Computed values

Task: estimate the r2SCAN+rVV10 result for TlSbO2 in No. 15.
Answer: volume 20 Å³/atom

Task: estimate the r2SCAN result for the praseodymium nickel arsenide PrNiAs2 in No. 119.
Answer: volume 20 Å³/atom

Q: What does r2SCAN give for the sodium bismuth telluride NaBi2Te4 in No. 166?
A: The volume is 34 Å³/atom.

Task: estimate the r2SCAN+rVV10 result for PbBrCl in No. 62.
Answer: volume 27 Å³/atom

Task: estimate the r2SCAN result for NaLaGe in Pnma.
Answer: volume 27 Å³/atom

Q: What does r2SCAN give for SmCuGa3 intermetallic in No. 107?
A: The volume is 18 Å³/atom.
When it is measured, the volume is 18.13 Å³/atom (293 K, diffraction).

Task: estimate the r2SCAN+rVV10 result for YbThIr intermetallic in No. 63.
Answer: volume 27 Å³/atom

Q: What does HSE06+D3 give for TaSe2I2 in No. 2?
A: The volume is 28 Å³/atom.

Task: estimate the PBE result for BaCu2 intermetallic in No. 227.
Answer: volume 22 Å³/atom

Task: estimate the r2SCAN+rVV10 result for the strontium iridium carbide Sr3IrC in No. 63.
Answer: volume 35 Å³/atom

Q: What does r2SCAN+D4 give for HfNF in No. 166?
A: The volume is 11 Å³/atom.

Q: What does r2SCAN+D4 give for NbIO6 in No. 14?
A: The volume is 12 Å³/atom.

Q: What does r2SCAN give for the zinc beryllium sulfide ZnBeS2 in No. 33?
A: The volume is 17 Å³/atom.

Task: estimate the r2SCAN result for InSn2TaO8 in C2/m.
Answer: volume 12 Å³/atom

Q: What does r2SCAN+rVV10 give for the lithium indium selenide LiInSe2 in No. 166?
A: The volume is 21 Å³/atom.

Q: What does r2SCAN+rVV10 give for KTa(BO3)2 in R-3?
A: The volume is 12 Å³/atom.